Simulation summary

formula & symmetry & case & functional & remark & result & lab value \\
\hline
6H-zinc selenide & - & started as P63mc & rSCAN & - & mean atomic volume 23 A^3/atom & ZnSe (F-43m): volume = 22.76 Å³/atom (diffraction) \\
zinc-blende GaAs & F-43m & +4.5% uniaxial strain along [110], other dimensions held & bond-order (force field) & - & energy difference ΔE with respect to the unstrained lattice 18.19 meV atom⁻¹; uniaxial tensile stress (negative in compression) 5.541 GPa & - \\
HgSrO2 & Pnma & - & r2SCAN & - & mass per unit volume 8.404 g/cc; average nearest-neighbour interatomic distance 2.287 Å; a 6.218 Å; lattice parameter b 3.427 Å; c lattice constant 11.88 Å; average distance from the Hg site to its 4 nearest neighbors 2.314 Å & - \\
ilmenite-type MgSnO3 & R-3 & at 5 GPa & HSE06@PBE & - & calculated band-gap energy 4.7 eV & MgSnO3 (phase not stated): optical gap = 3.38 eV (film, direct allowed, spray-deposited from 1:1 Mg:Sn solution, annealed at 500 C, Tauc plot) \\
InNaTe2 & I4/mcm & at 1 GPa & PBEsol+D3(BJ) & - & directional harmonic mean hole mass ⟨1/m_h*⟩⁻¹ 0.462 m₀ & - \\
NiBrI & R3m & +1.5% biaxial strain in the (0001) plane & rev-vdW-DF2 & - & mean atomic volume 26 A^3/atom & - \\
AgCu & P3m1 & -2.25% biaxial strain in the (11-20) plane & PBEsol & - & near-Fermi-level density of states (DOS, window half-width ≈ 0.2 eV) 0.284 states/eV per atom; average Fermi velocity 11.01 10⁵ m/s; average in-plane normal stress (+ tensile, − compressive) -3.657 GPa & - \\
SiGe2N4 & P21/m & - & PBEsol & - & minimum distance from N to its nearest neighbors 1.734 Å; maximum first-shell N–neighbour separation r_max 1.866 Å & - \\
Zr3S4 & Cmmm & +3% biaxial strain in the (100) plane & PET-OMat-S (machine-learned potential) & - & energy difference ΔE with respect to the unstrained lattice 17.88 meV atom⁻¹; average in-plane normal stress (+ tensile, − compressive) 4.614 GPa & - \\
SnHfTe2Se2 & - & isolated sheet & PBEsol & - & calculated band-gap energy 0.0 eV & - \\
SnGeSi2O8 & P1 & -0.5% biaxial strain in the (001) plane & PBE & doubtful & directional harmonic mean hole mass ⟨1/m_h*⟩⁻¹ 3.530 m₀ & - \\
orthorhombic silicon disulfide & Ibam & at 4 GPa & HSE06 & - & calculated band-gap energy 3.2 eV & - \\
SnGeSe4 & - & isolated sheet, +2.4% biaxial strain in its plane & HSEsol & - & calculated smallest valence-to-conduction band gap at the same k-point 1.079 eV & - \\
NbScCa2O6 & P4/mmm & - & HSE06 & - & calculated band-gap energy 2.6 eV & - \\
Li4PCl & R-3m & -4.5% biaxial strain in the (0001) plane & PBEsol & - & a 3.995 Å; c lattice constant 21.45 Å; mass per unit volume 1.583 g/cc; average nearest-neighbour interatomic distance 2.392 Å; minimum distance from Cl to its nearest neighbors 2.616 Å; maximum first-shell Cl–neighbour separation r_max 2.616 Å & - \\
cadmium chromium sulfide thiospinel & - & +1.5% biaxial strain in the (001) plane & PET-OMat-S (machine-learned potential) & - & mean atomic volume 20 A^3/atom & unstrained CdCr2S4 (Fd-3m): volume = 19.05 Å³/atom (diffraction) \\
FeSi-type RuGe & - & - & LDA & - & mean atomic volume 14 A^3/atom & - \\
V4MoP5 & R-3m & at 8 GPa & PBEsol & - & near-Fermi-level density of states (DOS, window half-width ≈ 0.2 eV) 0.952 states/eV per atom & - \\
Ta2LuLaO8 & P2 & - & r2SCAN & - & mass per unit volume 8.605 g/cc; average nearest-neighbour interatomic distance 1.991 Å; a 5.188 Å; lattice parameter b 5.599 Å; c lattice constant 5.372 Å; β (conventional cell) 96.34 deg & - \\
In2NSe & R-3m & - & PET-OMat-S (machine-learned potential) & without LO-TO splitting & highest phonon wavenumber at q = 0 (without LO–TO splitting) 195 1/cm & - \\
Al4PtCoRu2 & Cmmm & - & LDA & - & magnetic moment per atom 0.0 μB per atom & - \\
lead manganite (PbMnO3) & P63/mmc & - & r2SCAN & without LO-TO splitting & highest phonon wavenumber at q = 0 (without LO–TO splitting) 692 1/cm & - \\
Al4CuRu & P4/mmm & - & SCAN & - & near-Fermi-level density of states (DOS, window half-width ≈ 0.2 eV) 0.326 states/eV per atom & - \\
Sc6HgAlC2 & P4/mmm & -0.75% biaxial strain in the (001) plane & LDA (VWN) & - & near-Fermi-level density of states (DOS, window half-width ≈ 0.2 eV) 0.732 states/eV per atom & - \\
ZnTiRh2 & Fm-3m & - & PBE & - & mean atomic volume 14 A^3/atom & - \\
TiPtNi2Si4 & Pm & +1.5% uniaxial strain along [001] & PET-OMat-S (machine-learned potential) & doubtful: it relaxed to a cell whose proportions differ from the given one's by over 8% & energy difference ΔE with respect to the unstrained lattice 0.974 meV atom⁻¹; uniaxial tensile stress (negative in compression) 1.595 GPa & - \\
Na5CrF8 & R-3m & - & PBE+U & - & maximum atom-resolved spin moment 2.920 μ_B & - \\
InAl2GaSe6 & - & sheet & PBE+D3(BJ) & doubtful & electron affinity 5.3 eV & - \\
aluminum oxide (Al2O3) & R3m & - & PBE & - & mean atomic volume 9 A^3/atom & Al2O3 (R-3c): volume = 8.48 Å³/atom (diffraction) \\
MoNbN2 & Imm2 & +1.5% biaxial strain in the (001) plane & r2SCAN & - & near-Fermi-level density of states (DOS, window half-width ≈ 0.2 eV) 0.363 states/eV per atom; energy difference ΔE with respect to the unstrained lattice 10.87 meV atom⁻¹; average in-plane normal stress (+ tensile, − compressive) 10.90 GPa & - \\
ScLi & Pm-3m & - & PBEsol & - & near-Fermi-level density of states (DOS, window half-width ≈ 0.2 eV) 1.447 states/eV per atom; average Fermi velocity 2.435 10⁵ m/s; shear modulus (VRH average) 20.50 GPa; Young's modulus E in the Hill approximation 52.12 GPa; C11 52.79 GPa; C12 30.51 GPa & - \\
ReV3S4Se4 & P-6m2 & - & LDA & - & magnetic moment per atom 0.1 μB per atom & - \\